DFT results

- Y2BiAs (P4/mmm, No. 123): DFT-PBE volume 28.3 Å³ per atom
- NiAs-type NiS, at 15 gigapascals: DFT-PBEsol volume 11.8 Å³ per atom; vs experimental value: NiS (P63/mmc) at ambient pressure: volume = 13.60 Å³/atom (diffraction)
- NiAs-type NiTe: DFT-r2SCAN volume 18.3 Å³ per atom; vs experimental value: volume = 18.45 Å³/atom (diffraction)
- SnPb3Te4 (Pm-3m, No. 221): DFT-PBE volume 34.7 Å³ per atom
- Ti2PtAl (P3m1, No. 156): DFT-PBEsol volume 15.7 Å³ per atom
- ordered Sr0.25Ca0.75 (Pm-3m, No. 221): DFT-PBE volume 45.2 Å³ per atom
- rock salt ZrN (Fm-3m, No. 225), at 4 gigapascals: MACE-MPA-0 (machine-learned potential) volume 12.1 Å³ per atom; vs experimental value: ZrN (Fm-3m) at ambient pressure: volume = 11.99 Å³/atom (diffraction)
- SiGe (P-6m2), -3.6% biaxial strain in the (10-10) plane: DFT-PBEsol volume 20.1 Å³ per atom
- Hg2S (Pn-3m, No. 224): PW91 volume 39.0 Å³ per atom
- SnO2 (I-42d): PET-OMAD-S (machine-learned potential) volume 21.8 Å³ per atom; vs experimental value: SnO2 (P42/mnm): volume = 11.91 Å³/atom (diffraction)
- C40 VSi2 (P6222): DFT-PBEsol volume 12.5 Å³ per atom; vs experimental value: volume = 12.82 Å³/atom (diffraction)
- rhombohedral perovskite KNbO3, at 6 gigapascals: PET-OMAD-S (machine-learned potential) volume 12.3 Å³ per atom; vs experimental value: KNbO3 (P4mm) at ambient pressure: volume = 12.98 Å³/atom (diffraction)
- cubic BaF2 (Fm-3m, No. 225), -1.5% [110] uniaxial strain: DFT (LDA) volume 18.3 Å³ per atom; vs experimental value: unstrained BaF2 (Fm-3m): volume = 19.86 Å³/atom (diffraction)
- hexagonal close-packed Zn, at 12 gigapascals: DFT-PBEsol volume 12.9 Å³ per atom; vs experimental value: Zn (P63/mmc) at ambient pressure: volume = 15.21 Å³/atom (diffraction)
- BAlN2 (Pmc2_1, No. 26): DFT-PBEsol volume 8.0 Å³ per atom
- InAlNSb (R3m, No. 160): MACE-MPA-0 (machine-learned potential) volume 22.0 Å³ per atom
- ordered In0.25Al0.75N (P3m1, No. 156): DFT-PBE volume 12.0 Å³ per atom
- gamma-CuBr (F-43m, No. 216), at 2 gigapascals: DFT-PBEsol volume 21.1 Å³ per atom; vs experimental value: CuBr (F-43m) at ambient pressure: volume = 23.09 Å³/atom (diffraction)
- B2 KI: DFT-r2SCAN volume 39.6 Å³ per atom; vs experimental value: KI (Fm-3m): volume = 43.78 Å³/atom (diffraction)
- TiSi3C4 (P-4m2, No. 115), ε_biax = +2% in the (001) plane: DFT-PBE volume 11.5 Å³ per atom
- ordered ZnSe0.5Te0.5 (P-4m2, No. 115): PET-OMAD-S (machine-learned potential) volume 25.1 Å³ per atom
- Nowotny–Juza LiZnN, at 10 gigapascals: DFT (LDA) volume 8.7 Å³ per atom; vs experimental value: LiZnN (F-43m) at ambient pressure: volume = 9.67 Å³/atom (diffraction)
- Au, ε_biax = -1.5% in the (110) plane: DFT-r2SCAN volume 17.5 Å³ per atom; vs experimental value: unstrained Au (Fm-3m): volume = 16.88 Å³/atom (293 K, diffraction)
- AlB2-type VB2 (P6/mmm): DFT-r2SCAN volume 7.8 Å³ per atom; vs experimental value: volume = 7.82 Å³/atom (diffraction)